formula & space group & lab value & method & remark & heat of formation [eV atom⁻¹] \\
\hline
TaNi$_{3}$ & Pm$\bar{3}$n, #223 & - & r2SCAN-L & - & -0.26 \\
PtPdIr$_{2}$O$_{8}$ & Immm, orthorhombic & - & vdW-DF & - & -0.76 \\
BaMgSO & Cmcm & - & DFT-PBEsol & - & -2.27 \\
Y$_{2}$AuGe & Amm2, #38 & - & DFT-HSE06 & - & -0.99 \\
CsRhSe2 & R-3m & - & revTPSS & - & -0.67 \\
VGa & Cmcm, #63 & - & vdW-DF3-opt2 & - & -0.12 \\
Ta$_{5}$Mo & Cmmm, #65 & - & PET-MAD-S 1.6 (machine-learned potential) & - & -0.07 \\
TiCu$_{2}$Ga & P4/mmm, #123 & - & RPA@r2SCAN & - & -0.16 \\
SrRhP & P6$_{3}$/mmc, #194 & - & DFT-r2SCAN & - & -1.04 \\
SrHfP$_{2}$ & R$\bar{3}$m, #166 & - & MS2 & - & -1.25 \\
HfNb$_{2}$Al & P4/mmm, #123 & - & MS0 & - & -0.11 \\
In4AlPBi4 & I-4m2 & - & PET-OMAD-S (machine-learned potential) & - & 0.05 \\
alpha-Si$_{3}$N$_{4}$ & - & formation enthalpy -828.7 kJ/mol (powder, 298.15 K, fluorine combustion calorimetry) & PET-OMAD-S (machine-learned potential) & - & -1.26 \\
TaTiPd2Cu2Al2 & P-4m2 & - & SCAN & - & -0.53 \\
Sn$_{2}$C & Fm$\bar{3}$m, #225 & - & DFT (LDA) & - & 1.63 \\
Ag$_{2}$Au$_{4}$In & Cm, #8 & - & r2SCAN+SOC & - & -0.11 \\
Cs$_{2}$TeO$_{4}$ & I4/mmm, #139 & - & SevenNet-l3i5 (machine-learned potential) & doubtful: it relaxed to a cell whose proportions differ from the given one's by over 8% & -1.28 \\
ordered In$_{2}$S$_{2.5}$Te$_{0.5}$ & C2/m, #12 & - & mBEEF & - & -0.41 \\
In$_{3}$BAs$_{3}$Sb & Pm, #6 & - & DFT-HSE06 & - & 0.02 \\
Sr$_{2}$O$_{5}$I & C2, #5 & - & DFT-r2SCAN & - & -1.82 \\
LiCa$_{3}$Ru$_{2}$Ga$_{6}$ & R3m, #160 & - & optB88-vdW & doubtful: it includes the strain energy of another functional's geometry & -0.40 \\
SrSnSe$_{2}$ & Cm, #8 & - & DFT-HSE06 & - & -1.34 \\
Zn$_{2}$PbSeS$_{3}$ & Cm, #8 & - & DFT-HSE06 & - & -0.53 \\
ordered Ge$_{0.1}$Si$_{0.9}$ & Imm2, #44 & - & PET-OMAD-S (machine-learned potential) & - & 0.00 \\
TiRh$_{2}$Al & I4/mmm, #139 & - & DFT-PBEsol & - & -1.00 \\
VIrSn & F$\bar{4}$3m, #216 & - & DFT-PBEsol & - & -0.31 \\
RbAuF$_{6}$ & R$\bar{3}$m, #166 & - & DFT-PBEsol & - & -1.56 \\
ordered Ta$_{2.5}$Nb$_{0.5}$Si$_{2}$ & P4/m, #83 & - & DFT-PBEsol & - & -0.62 \\
Mo$_{4}$Si$_{2}$CN & P$\bar{3}$m1, #164 & - & DFT (LDA) & - & -0.28 \\
Ti4InGeC2 & P-6m2 & - & DFT-HSE06 & doubtful: it includes the strain energy of another functional's geometry & -0.88 \\
LiVOsSi & F$\bar{4}$3m, #216 & - & vdW-DF-cx & - & -0.44 \\
MgB$_{2}$S$_{4}$ & I4/m, #87 & - & r2SCAN+D3(BJ)-ATM & doubtful: it includes the strain energy of another functional's geometry & -0.80 \\